When the aqueous cleavage of the Si-Si bond of SiH2(SiH3)-SiH3 (a cluster model of silicon) by F⁻ (3 further explicit waters, etchant at 1 mol/L, associative path) is calculated with r2SCAN-D4/SMD//B3LYP-D4 (remark: this method missed its lab check; the change with temperature is unreliable; rough, as its top isn't a saddle), the log10 of the Eyring rate constant per bond (s⁻¹) at 80 °C and 1 M etchant is -3.9.
We ran HSE06 on r2SCAN geometries on an O atom (bonded to 3 Ga; 3.77 Å from the defect) at an O vacancy holding one H (charge +1; as H on metal; the missing O was bonded to 3 Ga; nearest metals Ga at 1.8 Å, Ga at 2.0 Å, Ga at 2.9 Å, Ga at 3.0 Å and Ga at 3.4 Å) in Ga2O3 in the amorphous state (remark: such values missed their lab check; a learned potential made the glass) and found that its C_Q (e²qQ/h) of ¹⁷O is 5.38 MHz.
When the reaction [C4H10O3P]H* + Mo(NtBu)2(NMe2)2 → [C4H10O3P]Mo(NtBu)2(NMe2)* + HNMe2 (Mo(NtBu)2(NMe2)2 = bis(tert-butylimido)bis(dimethylamido)molybdenum) at a full inhibitor layer of butylphosphonic acid (bound by BuPO3H2 → PC4H10O3* + ½ H2; 5.4 per nm²), less one molecule per cell, on clean W(110) (supercell area of 1.48 nm²) is calculated with r2SCAN+rVV10 (remark: not checked against measurements; a product has no bond to the surface, and might desorb; other bonds change too; the reference layer relaxed to a lower form), the overall reaction energy, separated reactants to separated products is 0.42 eV.
We ran LAK + Boltzmann transport with a constant relaxation time on inverse perovskite Sc3InN (after r2SCAN structural relaxation) (remark: the same calculation in r2SCAN missed its lab check on Hall coefficients for a constant mean free path) and found that its low-field ordinary Hall constant at 295 K (positive if hole-like) is -4.30 ×10⁻¹⁰ m³/C.
When adsorbed SiHBr2 on Si-terminated tetragonal WSi2(112) is calculated with rev-vdW-DF2 (remark: some starts fell apart, so it may be short-lived), the q_ads (Bader) is -0.19 e, the change in work function due to adsorption of one adsorbate per 1.24 nm² is 0.23 eV and the largest harmonic frequency of the adsorbed species is 2137 cm^-1.
When gaseous BH2(NMe2)⁺ (doublet, cation of: (dimethylamino)borane) is calculated with ωB97X-D3(BJ), the Hirshfeld partial charge on boron is 0.32 e, the net Hirshfeld charge on each monatomic H ligand of the central B is 0.00 e, the Hirshfeld charge of the dimethylamido group is 0.67 e, the Hirshfeld N_α − N_β for the B atom is 0.07, the spin population (Hirshfeld) of each terminal hydrogen attached to the central boron is 0.03 and the Hirshfeld spin density on the NMe2 ligand is 0.87.
We ran PBEsol on r2SCAN geometries on glide on (01-10) with slip vector 1/3[2-1-10] in Ti2AlC (P6_3/mmc) (interplanar spacing 0.88 Å at the slip plane) (remark: not checked against measurements) and found that its unstable stacking energy, atoms relaxed only perpendicular to the fault plane is 2792 mJ/m².
When a Zn atom (bonded to 3 O and 1 H; to 4 O without the defect; 1.74 Å from the defect) at an O vacancy holding one H (charge -1; as H on metal; the missing O was bonded to 1 Ga and 2 Zn; nearest metals Zn at 1.8 Å, Zn at 2.1 Å, Zn at 2.7 Å, Zn at 2.7 Å and Ga at 2.9 Å) in amorphous Ga-Zn oxide (Ga:Zn = 1:5) is calculated with r²SCAN (remark: such values missed their lab check; a learned potential made the glass; metals trap two of the electrons, and in HSE06 such forms are almost never as stable as charge +1), the ⁶⁷Zn quadrupole coupling constant (C_Q) is -23.0 MHz and the EFG tensor asymmetry is 0.44.
When O on the N site at the (11-21) twin boundary in WC-type TaN (solute concentration at the boundary of 1 atom/0.66 nm²) is calculated with RPBE (remark: not checked against measurements), the Δ(2γ_int) per solute atom in the Rice-Wang model, solute at its most stable site on either fracture surface (negative = embrittling) is -1.59 eV.
We ran GGA-PBEsol on B2 ScZn (Pm-3m) and found that its lattice parameter a is 3.301 Å. In the lab, it shows a = 3.35 Å (diffraction).
We ran r2SCAN+rVV10 on an m-ZrO2 (-101) slab in vacuum (P21/c, 16 cation layers) (clean surface) (remark: not checked against measurements; the k-mesh can miss a band edge) and found that its VBM depth below the mean vacuum level of the two faces is 6.58 eV, its E_ea averaged over the two sides is 2.39 eV and its calculated band gap (counting any surface states) is 4.19 eV.
When EtCOOH adsorbed on β-Si3N4(0001) with 6.0 F and 6.0 NH per nm² (not dissociated, surface concentration 0.67E14 cm-2) is calculated with r2SCAN+rVV10, the adsorbate net charge from Bader analysis is 0.03 e and the change in vacuum level on adsorption is -0.40 eV.
We ran scalar-relativistic r2SCAN on an isolated pair of neutral Cl and Cs atoms (lowest electronic state found, positive if the Cs end is positive) and found that its electric dipole moment μ(r = 2 Å) is 2.77 D, its electric dipole moment μ(r = 2.2 Å) is 4.75 D and its electric dipole moment μ(r = 2.4 Å) is 6.48 D.
We ran r²SCAN on InGaZnO4 (R3m) doped with tin to 4.9×10²⁰ atoms/cm³ (4% of the gallium sites) (crystalline, Ga and Zn in distinct layers, ordered neutral dopants, lattice constants fixed at pristine r2SCAN values, SOC neglected) (remark: the same calculation in HSE06 missed its lab check) and found that its calculated change in the gap between the host-like VBM and CBM on doping is -0.069 eV.
When the 24 Zn atoms in low-density a-InGaZnO4 (ρ = 5.53 g/cm³) (quenched, defect-free, sample ID 8) is calculated with r²SCAN (remark: not checked against measurements; a learned potential made the glass), the mean initial-state ΔE_B(Zn 1s) for the 20 sites with Zn–O coordination number 4 (zero at the mean of all Zn sites) is -0.02 eV and the mean initial-state ΔE_B(Zn 1s) for the 3 sites with Zn–O coordination number 5 (zero at the mean of all Zn sites) is 0.04 eV.
When ZrO2:K (6.25 cat%) in the monoclinic P21/c phase with compensating V_O on 4.69% of sites (cell and ions relaxed to zero stress, single Zr30K2O61 SQS cell) is calculated with r²SCAN (remark: not checked against measurements), the smallest of the three pseudocubic lattice parameters is 5.141 Å, the second-longest pseudocubic lattice parameter is 5.251 Å and the long-axis lattice parameter of the pseudocubic cell is 5.355 Å.
We ran optB88-vdW//rev-vdW-DF2 on the surface reaction C2H5(ads) → C2H4(ads) + H(ads) on the Mo/N-terminated (001) plane of β-Mo2N (remark: the same calculation in rev-vdW-DF2 missed its lab check) and found that its E_TS − E_IS, with the adsorbed reactant as initial state is 0.48 eV.
We ran BEEF-vdW on rescaled rev-vdW-DF2 geometries on one S atom filling a monovacancy 4.6 Å beneath the Mo(100) surface (remark: the same calculation in rev-vdW-DF2 missed its lab check on pure metals) and found that its substitutional formation energy E_f (μ_S from gaseous H2S minus H2, μ_Mo from bulk solid Mo) is 1.84 eV.
We ran optB88-vdW//rev-vdW-DF2 on the CHCC adsorbate on the Si/Ti-terminated Ti5Si3(0001) facet (remark: the same calculation in rev-vdW-DF2 missed its lab check; the program warned about an electronic state) and found that its formation energy referenced to gas-phase CH4 and H2 is 2.72 eV.
We ran ωB97M-V/C-PCM//B3LYP-D4 on the In–As bond-breaking reaction of the InAs model cluster In(OH)2(H2O)-AsH2 with AcOH in water (3 extra explicit H2O, [etchant] = 1 M, incoming ligand coordinates to the metal first) (remark: this method missed its lab check; includes the metal's uptake of water; the metal may hold too few waters) and found that its G_rel of the reactant complex (RC) at 25 °C, with the infinitely separated reactants set to zero is -13.4 kJ mol⁻¹, its Gibbs free energy of the first transition state (In-O bond formation) relative to the separated reactants at 25 °C is -3.1 kJ mol⁻¹, its ΔG(INT1) at 25 °C relative to separated reactants (scissile bond intact, incoming non-water ligand coordinated to the metal) is -48.5 kJ mol⁻¹, its relative Gibbs energy of TS2 (In-O formation and H transfer, 25 °C, separated reactants = 0) is 65.4 kJ mol⁻¹, its ΔG of the second intermediate vs. separated reactants (bond intact, new ligand other than H2O on the metal, 25 °C) is 3.0 kJ mol⁻¹ and its G(TS3, In-O breaking) − ΣG(isolated reactants) at 25 °C is 50.8 kJ mol⁻¹.
When CrB-type CaSi is calculated with r2SCAN + SOC (remark: not checked against measurements), the spin-summed Fermi surface area is 9.85 Å⁻², the Fermi velocity averaged over the Fermi surface is 4.67 ×10⁵ m/s and the g(E_F), electronic density of states per atom at the Fermi level is 0.357 states/(eV atom).
When the elementary step Rh(CH2CHCH)(CO)2* → Rh(CO)2* + CH2CHCH* on RhAl(110) with mixed Al/Rh termination is calculated with harmonic transition-state theory on r2SCAN+rVV10//rev-vdW-DF2 (remark: the same calculation in rev-vdW-DF2 missed its lab check on barriers; the saddle has no imaginary mode on a rigid slab), the log10(k_f/s⁻¹) at 200 °C is 8.9, the log10(k_f/s⁻¹) at 300 °C is 9.5, the log10(k_f/s⁻¹) at 400 °C is 10.0 and the log10(k_rev/s⁻¹) at 300 °C, per site at unit coverages is 10.0.
When F on O's site next to N on O's site in bixbyite In2O3 (Ia-3) (charge +1, spin 1/2, about C1 symmetry, nucleus: F with 4 In at 2.28 to 2.37 Å, part of the defect, 2.72 Å from the atom with the most spin) is calculated with PBEsol on HSE06 geometries (remark: in a test radical the isotropic part was over 25% off the all-electron value), the a_iso(¹⁹F) is 17.9 MHz and the anisotropic ¹⁹F hyperfine constant b (A∥ = a + 2b) is 25.7 MHz.
When a free-standing (101) film of 5 cation layers cut from tetragonal (P42/nmc) Hf0.5Zr0.5O2 (indexed on a 3.6 × 3.6 × 5.2 Å cell, Hf and Zr in alternate planes, with 1 × (O added as a peroxide) on each face per 45 Å² cell) is calculated with one-shot HSE06 on r2SCAN+rVV10 orbitals and geometries (remark: this method missed its lab check; the k-mesh can miss a band edge), the ionization energy from the bulk VBM averaged over both surfaces is 8.95 eV.